| formula | symmetry | case | theory | average volume per atom [Å³ per atom] | experimental value |
|---|---|---|---|---|---|
| Sc2TiPd3 | P2/m | - | DFT (r2SCAN) | 17.3 | - |
| barium calcium iridium germanide (BaCaIr₂Ge₆) | Amm2, orthorhombic | - | DFT (PBEsol) | 20.0 | - |
| scandium zirconium vanadium antimonide (ScZrV₂Sb₂) | I4mm, tetragonal | - | DFT-LDA | 18.4 | - |
| magnesium tantalum selenide (MgTa₂Se₆) | Imm2, orthorhombic | - | PBE0 | 25.0 | - |
| CoSi2 | I4/mcm | at 3 GPa | PET-OMAD-S (machine-learned potential) | 11.6 | CoSi2 (Fm-3m) at ambient pressure: volume = 12.87 Å³/atom (diffraction) |
| SO₂ (sulfur dioxide) | Aea2, orthorhombic | at 3 GPa | BEEF-vdW | 16.6 | SO2 (Aea2) at ambient pressure: volume = 18.45 Å³/atom (143 K, diffraction) |
| cesium strontium niobium oxide (CsSr₂Nb₃O₁₀) | P4/mmm, tetragonal | - | DFT (r2SCAN) | 15.0 | volume = 14.71 Å³/atom (diffraction) |
| SnSi4 | R-3m | - | GFN1-xTB (tight binding) | 23.7 | - |
| Au₄Se₄BrCl₃ | P1, triclinic | - | PET-OMAD-S+D3(BJ) (machine-learned potential) | 24.2 | - |
| ZrZn2 | P63/mmc | - | WC | 16.3 | ZrZn2 (Fd-3m): volume = 16.86 Å³/atom (diffraction) |
| intermetallic Ta₇W | Cmmm, orthorhombic | - | DFT (PBEsol) | 17.4 | - |
| hafnium platinum silicide (HfPtSi) | F4̄3m, cubic | at 10 GPa | DFT (PBEsol) | 17.4 | HfPtSi (Pnma) at ambient pressure: volume = 15.91 Å³/atom (diffraction) |
| AlGaZnS₂O₂ | C2, monoclinic | - | SevenNet-0 (machine-learned potential) | 17.1 | - |
| AlGaBSb₃ | Imm2, orthorhombic | - | DFT (r2SCAN) | 25.3 | - |
| SnKSeS₂ | P1, triclinic | - | r2SCAN+D3(BJ) | 28.1 | - |
| TaNi2Si3 | P-4m2 | - | hybrid DFT (HSE06) | 14.1 | - |